Calculated properties

Within DFT (LDA), rhombohedral MgO6Sn2Zn (R3, rhombohedral) (remark: without LO-TO splitting) is found to have a maximum zone-center phonon frequency (no LO-TO splitting) of 629 1/cm. Within PBEsol+D3(BJ), wurtzite gallium arsenide (fixed AlAs cell) (remark: without LO-TO splitting) is found to have a maximum zone-center phonon frequency (no LO-TO splitting) of 274 1/cm. Experiment gives GaAs (P63mc) a highest zone-centre phonon of 267 cm⁻¹ (nanostructure, Raman scattering at room temperature). Within PET-OMat-S (machine-learned potential), TiWRu2 (P4/mmm) (remark: without LO-TO splitting) is found to have a maximum zone-center phonon frequency (no LO-TO splitting) of 270 1/cm. alpha-boron (-0.75% uniaxial strain parallel to [1-100]) was studied in DFT-r2SCAN (remark: without LO-TO splitting), where its maximum zone-center phonon frequency (no LO-TO splitting) equals 1197 1/cm. 3R-copper indium oxide (ε_biax = +2.25% in the (0001) plane) was studied in PET-OMAD-S (machine-learned potential) (remark: without LO-TO splitting), where its maximum zone-center phonon frequency (no LO-TO splitting) equals 643 1/cm. Measurements on unstrained CuInO2 (3-layer polytype, R-3m) find a highest zone-centre phonon of 678 cm⁻¹ (powder, Raman). Ruddlesden-Popper barium orthostannate (I4/mmm, tetragonal) was studied in rigid-ion Morse (force field) (remark: without LO-TO splitting), where its maximum zone-center phonon frequency (no LO-TO splitting) equals 681 1/cm. trigonal C8PbSi7 (P3m1, trigonal) (external pressure of 20 GPa) was studied in PET-OMat-S (machine-learned potential) (remark: without LO-TO splitting), where its maximum zone-center phonon frequency (no LO-TO splitting) equals 982 1/cm. BaCaSn2O6 (P4/mmm) was studied in SevenNet-0 (machine-learned potential) (remark: without LO-TO splitting), where its maximum zone-center phonon frequency (no LO-TO splitting) equals 734 1/cm. Within PET-OMAD-S (machine-learned potential), orthorhombic N3Pb3V (Cmcm, orthorhombic) (remark: without LO-TO splitting) is found to have a maximum zone-center phonon frequency (no LO-TO splitting) of 708 1/cm. tetragonal FeWZn2 (P4/mmm, tetragonal) was studied in PET-OMat-S (machine-learned potential) (remark: without LO-TO splitting), where its maximum zone-center phonon frequency (no LO-TO splitting) equals 238 1/cm. HfTi2VO8 (Cm) was studied in SevenNet-0+D3(BJ) (machine-learned potential) (remark: without LO-TO splitting), where its maximum zone-center phonon frequency (no LO-TO splitting) equals 798 1/cm. Within PET-OMAD-S (machine-learned potential), tetragonal GeSi (I-4m2, tetragonal) (ε_biax = -1.6% in the (001) plane) (remark: without LO-TO splitting) is found to have a maximum zone-center phonon frequency (no LO-TO splitting) of 476 1/cm. Experiment gives Si0.5Ge0.5 (diamond-type random alloy, Fd-3m) a highest zone-centre phonon of 490 cm⁻¹ (film, 300 K, Raman scattering). Within DFT (LDA), rhombohedral Al3InSb4 (R3m, rhombohedral) (fixed InGa3Sb4 cell) (remark: without LO-TO splitting) is found to have a maximum zone-center phonon frequency (no LO-TO splitting) of 332 1/cm. Within DFT-PBEsol, trigonal BeSe2Zn (P3m1, trigonal) ([1-100], [0001] shear strain component = +4.5%) (remark: without LO-TO splitting) is found to have a maximum zone-center phonon frequency (no LO-TO splitting) of 506 1/cm. Within DFT-PBEsol, rorisite (CaFCl) (P4/nmm) (remark: without LO-TO splitting) is found to have a maximum zone-center phonon frequency (no LO-TO splitting) of 339 1/cm. 2H-aluminum nitride was studied in DFT-PBEsol (remark: without LO-TO splitting), where its maximum zone-center phonon frequency (no LO-TO splitting) equals 714 1/cm. When AlN (F-43m) is measured, the highest zone-centre phonon is 646 cm⁻¹ (film, infrared spectroscopic ellipsometry). tetragonal AlInSb2 (P-4m2, tetragonal) (+0.5% uniaxial strain parallel to [100]) was studied in DFT-PBEsol (remark: without LO-TO splitting), where its maximum zone-center phonon frequency (no LO-TO splitting) equals 307 1/cm. Within PET-OMat-S (machine-learned potential), trigonal Cd2Si2Y (P-3m1, trigonal) (remark: without LO-TO splitting) is found to have a maximum zone-center phonon frequency (no LO-TO splitting) of 272 1/cm. NaZn2Ge2 (I4/mmm) was studied in MACE-MPA-0 (machine-learned potential) (remark: without LO-TO splitting), where its maximum zone-center phonon frequency (no LO-TO splitting) equals 226 1/cm. orthorhombic OTaTe (Cmmm, orthorhombic) was studied in MACE-MPA-0 (machine-learned potential) (remark: without LO-TO splitting), where its maximum zone-center phonon frequency (no LO-TO splitting) equals 544 1/cm. β-germanium nitride (initial space group P63/m) was studied in DFT-PBE (remark: without LO-TO splitting), where its maximum zone-center phonon frequency (no LO-TO splitting) equals 866 1/cm. When Ge3N4 (Fd-3m) is measured, the highest zone-centre phonon is 856 cm⁻¹ (powder, Raman spectroscopy). Within SevenNet-l3i5+D3(BJ) (machine-learned potential), a freestanding sheet of SSeZr (biaxially strained in plane by +1%) (remark: without LO-TO splitting) is found to have a maximum zone-center phonon frequency (no LO-TO splitting) of 335 1/cm. orthorhombic GeSi7 (Pmm2, orthorhombic) ([100], [010] shear strain component = +4.5%) was studied in Tersoff (force field) (remark: without LO-TO splitting), where its maximum zone-center phonon frequency (no LO-TO splitting) equals 533 1/cm. Within SevenNet-l3i5 (machine-learned potential), CdZrCSe (P3m1) (+2% uniaxial strain along [0001]) (remark: without LO-TO splitting) is found to have a maximum zone-center phonon frequency (no LO-TO splitting) of 646 1/cm. MgZnO2 (R3m) (+1.2% biaxial strain in the (0001) plane) was studied in r2SCAN+D3(BJ)-ATM (remark: without LO-TO splitting), where its maximum zone-center phonon frequency (no LO-TO splitting) equals 553 1/cm. In3GaAl2N6 (P3m1) was studied in PET-OMat-S (machine-learned potential) (remark: without LO-TO splitting), where its maximum zone-center phonon frequency (no LO-TO splitting) equals 741 1/cm. delta-tungsten mononitride was studied in DFT (LDA) (remark: without LO-TO splitting), where its maximum zone-center phonon frequency (no LO-TO splitting) equals 506 1/cm. Within PET-OMat-S (machine-learned potential), orthorhombic Cd2MgSTe2 (Imm2, orthorhombic) (remark: without LO-TO splitting) is found to have a maximum zone-center phonon frequency (no LO-TO splitting) of 285 1/cm. Within PET-MAD-S 1.6 (machine-learned potential), trigonal CdSeTeZn (P3m1, trigonal) (-4.5% uniaxial strain parallel to [1-100]) (remark: without LO-TO splitting) is found to have a maximum zone-center phonon frequency (no LO-TO splitting) of 205 1/cm. Within SevenNet-l3i5 (machine-learned potential), tetragonal AlBiLaO6Sc (I-4, tetragonal) (remark: without LO-TO splitting) is found to have a maximum zone-center phonon frequency (no LO-TO splitting) of 704 1/cm. Within DFT-PBEsol, Ta3VO10 (Amm2) (+1.5% shear strain between [001] and [100]) (remark: without LO-TO splitting) is found to have a maximum zone-center phonon frequency (no LO-TO splitting) of 1015 1/cm. FeMg3S8 (R-3) was studied in MACE-MPA-0 (machine-learned potential) (remark: without LO-TO splitting), where its maximum zone-center phonon frequency (no LO-TO splitting) equals 512 1/cm.